Calculated properties

Within r²SCAN, ordered Hf0.5Zr0.25Ti0.25N (010) in C2/m (7.9 Å film) is found to have a mean NN distance of 2.106 Å, a film thickness (nucleus to nucleus) of 6.585 Å and a shortest interatomic distance of 1.992 Å.
Within TASK, PrTlMo2O8 in P4/nnc is found to have a calculated widest band gap in the vicinity of the Fermi level of 2.482 eV.
KRhTe2 in P-3m1 was studied in PBEsol, where its elastic stiffness c13 equals 26.51 GPa, its elastic stiffness c33 equals 60.05 GPa, its elastic stiffness c44 equals 22.10 GPa, its ν (Hill average) equals 0.267, its speed of sound (longitudinal, polycrystalline) equals 3.653 km/s and its transverse wave speed cT in a polycrystalline solid equals 2.060 km/s.
Within HSE06, IrF4 (100) in Fdd2 (7.0 Å film) is found to have a total magnetic moment per atom of 0.47 Bohr magnetons per atom.
Within SCAN, MgHf3N4 in Pm-3m is found to have a density of states within about 0.4 eV of the Fermi energy of 0.165 states/eV per atom.
Within HSE06, a neutral germanium-on-tin antisite defect (4-fold site) in ordered LaIr2Sn1.5Ge0.5 in P-4m2 (30-atom cell, from the pure elements) (remark: doubtful: it includes the strain energy of another functional's geometry) is found to have a defect formation energy of -0.53 eV.
Sc substituting for Hf (8-fold site) in Hf3GeO8 in I-42m (1 in 12) was studied in HSE12s, where its calculated widest band gap in the vicinity of the Fermi level equals 6.344 eV, its calculated highest occupied to lowest unoccupied eigenvalue gap equals 0.000 eV, its total magnetic moment per cell equals 1 μ_B and its maximum spin magnetic moment on a single atom equals 0.134 μ_B.
LaAg5Zn7 in C2 was studied in PBEsol, where its density of states within about 0.4 eV of the Fermi energy equals 0.467 states/eV per atom.
A neutral N interstitial in Y6ScGaN8 in P2/m (32-atom cell, from the pure elements) was studied in PBEsol, where its defect formation energy equals 1.48 eV.
A neutral missing carbon atom (next to 1 Ta, 2 W and 3 Zr) in Zr2TaWC4 in P2/m (32-atom cell, from the pure elements) was studied in PBEsol, where its defect formation energy equals 0.24 eV.
Within HSE06, BaCaBiBr in R-3m is found to have a calculated minimum vertical band gap of 2.449 eV.
Magnesium replacing titanium (11-fold site) in Ti2Sn in P63/mmc (1 in 24) was studied in LDA (remark: doubtful: it includes the strain energy of another functional's geometry), where its ΔE_sub equals 1.12 eV.
MgZn2S3 (010) in Imm2 (17.4 Å film) was studied in PBEsol, where its IP equals 6.43 eV.
Within r²SCAN, copper replacing manganese in MnIr3 in P-6m2 (1 in 9) is found to have a density of states within about 0.4 eV of the Fermi energy of 0.981 states/eV per atom.
Within Hartree-Fock, wurtzite BP is found to have a calculated band-gap energy of 7.50 eV. When BP (F-43m) is measured, the band gap is 2.0 eV (298 K).
Within HSE06, the (100) surface of LaRhNiSnAs in P4/nmm (8.6 Å film) is found to have a density of states within about 0.2 eV of the Fermi energy of 0.518 states/eV per atom.
Within r²SCAN, the (110) surface of YAg8 in I4/mmm (18.6 Å film) is found to have a density of states within about 0.2 eV of the Fermi energy of 0.436 states/eV per atom.
A neutral zirconium-on-molybdenum antisite defect in cubic Laves phase ZrMo2 (24-atom cell) was studied in r²SCAN, where its R(589 nm) equals 64.72 %, its refractive index n (λ = 589 nm) equals 4.084, its extinction coefficient at 589 nm equals 4.523, its refractive index n (λ = 193 nm) equals 1.179 and its extinction coefficient at 193 nm equals 2.947.
Within r²SCAN, a neutral missing chromium atom in Ta4WCr in P4/mmm (24-atom cell) is found to have a density of states within about 0.4 eV of the Fermi energy of 0.971 states/eV per atom.
Within rVV10, a nanosheet of ScCl in R-3m (3 layers) is found to have a cleavage energy of 0.31 J/m2.
Within r²SCAN, CsMgP in P4/nmm (remark: doubtful) is found to have a harmonic average of the effective mass of holes over crystal directions of 0.917 m_0.
LiRhS2 (10-10) in P-3m1 (9.3 Å film) was studied in TASK, where its IP equals 5.25 eV.
Within HSE06, the (11-20) surface of Zr2NiAsP in P63/mmc (3.8 Å film) is found to have a density of states within about 0.2 eV of the Fermi energy of 0.631 states/eV per atom.
Indium replacing antimony in Hf5ZnSb3 in P63/mcm (8.33% In) was studied in N12, where its density of states within about 0.4 eV of the Fermi energy equals 0.493 states/eV per atom.
Within HSE06, hafnium replacing zirconium in Zr4Nb2C3N3 in C2/m (1 in 12) (remark: doubtful: it includes the strain energy of another functional's geometry) is found to have a ΔE_sub of -0.02 eV.
Gallium replacing zinc in ZnTa2N4 in I41/amd (1 in 4) was studied in r²SCAN, where its unit-cell edge length a equals 6.159 Å, its lattice constant c equals 8.710 Å, its average nearest-neighbor distance at the 4-coordinate dopant site equals 1.985 Å and its per-atom volume change ΔV/V0 equals -0.616 %.
Within B3PW91, hexagonal YInO3 in P63cm is found to have a calculated widest band gap in the vicinity of the Fermi level of 3.902 eV and a calculated highest occupied to lowest unoccupied eigenvalue gap of 3.902 eV. Measurements on it find a band gap of 3.8 eV (powder, diffuse reflectance edge).
InGaSe3 in Cmc21 was studied in r2SCAN+rVV10, where its electron effective mass m* equals 0.14 m_0.
Within TM, NbPtGe (001) in Pnma (7.5 Å film) (remark: doubtful: it includes the strain energy of another functional's geometry) is found to have a surface energy σ of 2.25 J/m2.
Within r2SCAN+SOC, LaRhSiN (100) in P4/nmm (7.9 Å film) is found to have a surface energy σ of 1.60 J/m2.
A neutral missing antimony atom (next to 2 Se and 4 Te) in Sb2SeTe2 in P-1 (30-atom cell, from the pure elements) was studied in r2SCAN+D3(BJ) (remark: doubtful: it includes the strain energy of another functional's geometry), where its defect formation energy equals 1.43 eV.
Hf3ZrW2Si6C12 in P31m was studied in PET-OMat-S (machine-learned potential), where its compression modulus equals 178 GPa.